DFT results

crystal, symmetry, method, result, observed
Zr4Nb3, I4/mmm, PET-OMat-S (machine-learned potential), shear modulus (Hill average) 8.66 GPa; Young's modulus (Hill average) 25.25 GPa; elastic constant C11 118.5 GPa; elastic constant C12 82.80 GPa; elastic constant C13 96.39 GPa; elastic constant C33 112.9 GPa, -
AgCuCdSiSe₄, "I-4, no. 82", DFT (PBEsol), shear modulus (Hill average) 19.95 GPa; Young's modulus (Hill average) 54.21 GPa; elastic constant C11 83.12 GPa; elastic constant C12 57.43 GPa; elastic constant C13 55.04 GPa, -
Ag2HgSiS3Te, Cm, MACE-MPA-0 (machine-learned potential), shear modulus (Hill average) 12.17 GPa; Young's modulus (Hill average) 32.98 GPa; Poisson's ratio (Hill average) 0.355; longitudinal speed of sound in a polycrystal 3.148 km/s; transverse speed of sound in a polycrystal 1.492 km/s; elastic Debye temperature 170.1 K, -
CaAsN, "P2₁/m, no. 11", hybrid DFT (HSE06), shear modulus (Hill average) 37.30 GPa; Young's modulus (Hill average) 94.26 GPa; Poisson's ratio (Hill average) 0.264; longitudinal speed of sound in a polycrystal 5.460 km/s; transverse speed of sound in a polycrystal 3.093 km/s; elastic Debye temperature 388.5 K, -
Fe₆ZnSi, "P4/mmm, no. 123", PET-OMat-S (machine-learned potential), shear modulus (Hill average) 50.75 GPa; Young's modulus (Hill average) 135.3 GPa; elastic constant C11 268.3 GPa; elastic constant C12 7.63 GPa; elastic constant C13 129.2 GPa; elastic constant C33 146.9 GPa, -
LiPdIn₂, "Fm-3m, no. 225", PET-OMAD-S (machine-learned potential), shear modulus (Hill average) 25.79 GPa; Young's modulus (Hill average) 69.69 GPa; elastic constant C11 88.80 GPa; elastic constant C12 72.63 GPa; elastic constant C44 53.14 GPa; Poisson's ratio (Hill average) 0.351, -
LiTlO₂, "P3m1, no. 156", PET-OMAD-S (machine-learned potential), shear modulus (Hill average) 28.55 GPa; Young's modulus (Hill average) 77.37 GPa; elastic constant C11 156.9 GPa; elastic constant C12 81.98 GPa; elastic constant C13 49.85 GPa; elastic constant C33 132.7 GPa, -
Hf₈Fe₃Ni, "P422, no. 89", PET-OMat-S (machine-learned potential), shear modulus (Hill average) 25.45 GPa; Young's modulus (Hill average) 71.55 GPa; elastic constant C11 188.1 GPa; elastic constant C12 143.8 GPa; elastic constant C13 78.64 GPa; elastic constant C33 174.1 GPa, -
Ni₂Cu₃, "C2/m, no. 12", MACE-MPA-0 (machine-learned potential), shear modulus (Hill average) 61.68 GPa; Young's modulus (Hill average) 163.0 GPa; Poisson's ratio (Hill average) 0.321; longitudinal speed of sound in a polycrystal 5.132 km/s; transverse speed of sound in a polycrystal 2.634 km/s; elastic Debye temperature 389.1 K, -
Hg₂Be₃S₅, "R3m, no. 160", PET-OMat-S (machine-learned potential), shear modulus (Hill average) 32.63 GPa; Young's modulus (Hill average) 84.18 GPa; elastic constant C11 94.10 GPa; elastic constant C12 40.68 GPa; elastic constant C13 45.02 GPa; elastic constant C33 174.8 GPa, -
Ir₂CuZn, "C2/m, no. 12", PET-OMat-S (machine-learned potential), shear modulus (Hill average) 70.80 GPa; Young's modulus (Hill average) 190.7 GPa; Poisson's ratio (Hill average) 0.347; longitudinal speed of sound in a polycrystal 4.434 km/s; transverse speed of sound in a polycrystal 2.147 km/s; elastic Debye temperature 298.9 K, -
TiTa₅C₆, "P-3m1, no. 164", PET-OMat-S (machine-learned potential), shear modulus (Hill average) 179.9 GPa; Young's modulus (Hill average) 450.6 GPa; elastic constant C11 535.1 GPa; elastic constant C12 175.8 GPa; elastic constant C13 204.4 GPa; elastic constant C33 495.3 GPa, "TiTa5C6 (alloy, Fm-3m): Young's modulus = 544 GPa"
Ca₂CdH₆, "Fm-3m, no. 225", PET-OMAD-S (machine-learned potential), shear modulus (Hill average) 24.62 GPa; Young's modulus (Hill average) 63.09 GPa; elastic constant C11 78.39 GPa; elastic constant C12 32.88 GPa; elastic constant C44 25.95 GPa; Poisson's ratio (Hill average) 0.281, -
Sc5AuS8, F-43m, PET-OMAD-S+D3(BJ) (machine-learned potential), shear modulus (Hill average) 5.97 GPa; Young's modulus (Hill average) 17.47 GPa; elastic constant C11 89.99 GPa; elastic constant C12 76.42 GPa; elastic constant C44 5.48 GPa; Poisson's ratio (Hill average) 0.464, -
K₅AgO₂Po, "P4/mmm, no. 123", PET-MAD-S 1.6 (machine-learned potential), shear modulus (Hill average) 10.52 GPa; Young's modulus (Hill average) 27.46 GPa; elastic constant C11 43.89 GPa; elastic constant C12 9.89 GPa; elastic constant C13 14.07 GPa; elastic constant C33 48.27 GPa, -
SrMgPdSnGe, "C222₁, no. 20", PET-OMat-S (machine-learned potential), shear modulus (Hill average) 25.40 GPa; Young's modulus (Hill average) 65.95 GPa; highest zone-centre vibration of the computed cell 275.1 cm⁻¹; energy of mixing from SrMgPdGe2 and SrMgPdSn2 in the I-4m2 structure 3.319 meV/atom; Poisson's ratio (Hill average) 0.298; longitudinal speed of sound in a polycrystal 3.908 km/s, -
ScZrF₆, "Fm-3m, no. 225", SevenNet-0 (machine-learned potential), shear modulus (Hill average) 22.47 GPa; Young's modulus (Hill average) 61.03 GPa; elastic constant C11 192.5 GPa; elastic constant C12 11.08 GPa; elastic constant C44 3.90 GPa; Poisson's ratio (Hill average) 0.358, -
AgCu2I4, P-42m, PET-MAD-S 1.6 (machine-learned potential), shear modulus (Hill average) 8.12 GPa; Young's modulus (Hill average) 21.71 GPa; elastic constant C11 30.51 GPa; elastic constant C12 20.91 GPa; elastic constant C13 18.27 GPa; elastic constant C33 25.98 GPa, -
Pb₄SSe₂Te, "R3m, no. 160", DFT (PBEsol), shear modulus (Hill average) 29.74 GPa; Young's modulus (Hill average) 75.11 GPa; elastic constant C11 90.86 GPa; elastic constant C12 27.02 GPa; elastic constant C13 41.14 GPa, -
Cs₂TiCl₄Br₂, "C2/m, no. 12", vdW-DF2, shear modulus (Hill average) 7.18 GPa; Young's modulus (Hill average) 18.82 GPa; Poisson's ratio (Hill average) 0.311; longitudinal speed of sound in a polycrystal 2.741 km/s; transverse speed of sound in a polycrystal 1.437 km/s, -
Ca3Cd2, P-3m1, DFT (PBEsol), shear modulus (Hill average) 14.47 GPa; Young's modulus (Hill average) 37.04 GPa; elastic constant C11 45.34 GPa; elastic constant C12 21.28 GPa; elastic constant C13 16.19 GPa; elastic constant C33 55.01 GPa, -
MgBePb₂As₄, "I-4, no. 82", DFT (r2SCAN), shear modulus (Hill average) 27.21 GPa; Young's modulus (Hill average) 69.81 GPa; elastic constant C11 74.51 GPa; elastic constant C12 42.59 GPa; elastic constant C13 40.93 GPa; elastic constant C33 84.09 GPa, -
Ba₂PtCuN, "P4/mmm, no. 123", MACE-MPA-0 (machine-learned potential), shear modulus (Hill average) 20.70 GPa; Young's modulus (Hill average) 53.85 GPa; elastic constant C11 74.43 GPa; elastic constant C12 14.81 GPa; elastic constant C13 23.97 GPa; elastic constant C33 159.2 GPa, -
Ca₄GeTe₅, "I4, no. 79", PET-OMAD-S (machine-learned potential), shear modulus (Hill average) 25.08 GPa; Young's modulus (Hill average) 61.48 GPa; elastic constant C11 87.91 GPa; elastic constant C12 17.98 GPa; elastic constant C13 9.00 GPa; elastic constant C33 88.70 GPa, -
Al₆P₃SbAs₂, "Cm, no. 8", MACE-MPA-0 (machine-learned potential), shear modulus (Hill average) 36.10 GPa; Young's modulus (Hill average) 94.24 GPa; Poisson's ratio (Hill average) 0.305; Vickers hardness (empirical estimate) 5.451 GPa; longitudinal speed of sound in a polycrystal 6.360 km/s; transverse speed of sound in a polycrystal 3.367 km/s, -
Ba₂RuH₆, "Fm-3m, no. 225", PET-OMAD-S (machine-learned potential), shear modulus (Hill average) 20.00 GPa; Young's modulus (Hill average) 51.80 GPa; elastic constant C11 75.48 GPa; elastic constant C12 25.51 GPa; elastic constant C44 17.22 GPa; Poisson's ratio (Hill average) 0.295, -
KIrSe2, R3m, PET-OMat-S (machine-learned potential), shear modulus (Hill average) 30.26 GPa; Young's modulus (Hill average) 76.49 GPa; elastic constant C11 123.9 GPa; elastic constant C12 39.38 GPa; elastic constant C13 27.89 GPa; elastic constant C33 69.84 GPa, -
Ta₃W₂Mo, "P4/mmm, no. 123", EAM (force field), shear modulus (Hill average) 97.45 GPa; Young's modulus (Hill average) 256.7 GPa; elastic constant C11 338.0 GPa; elastic constant C12 180.8 GPa; elastic constant C13 181.4 GPa; elastic constant C33 339.2 GPa, -
Ga₄AsSb₃, "P-4m2, no. 115", DFT (PBEsol), shear modulus (Hill average) 30.69 GPa; Young's modulus (Hill average) 77.39 GPa; elastic constant C11 97.74 GPa; elastic constant C12 25.73 GPa; elastic constant C13 39.10 GPa; elastic constant C33 82.38 GPa, -
Ti₂NbMo₃N₆, "R3, no. 146", PET-OMat-S (machine-learned potential), shear modulus (Hill average) 181.5 GPa; Young's modulus (Hill average) 454.5 GPa; elastic constant C11 473.2 GPa; elastic constant C12 175.5 GPa; elastic constant C13 207.2 GPa; elastic constant C33 668.0 GPa, -
SrNiZn₂, "R3m, no. 160", PET-OMat-S (machine-learned potential), shear modulus (Hill average) 20.12 GPa; Young's modulus (Hill average) 52.90 GPa; elastic constant C11 109.6 GPa; elastic constant C12 53.12 GPa; elastic constant C13 14.15 GPa; elastic constant C33 70.23 GPa, -
BAl₂N₃, "Cmc2₁, no. 36", DFT (r2SCAN), shear modulus (Hill average) 168.8 GPa; Young's modulus (Hill average) 415.0 GPa; Poisson's ratio (Hill average) 0.229; Vickers hardness (empirical estimate) 25.49 GPa; longitudinal speed of sound in a polycrystal 11.90 km/s, -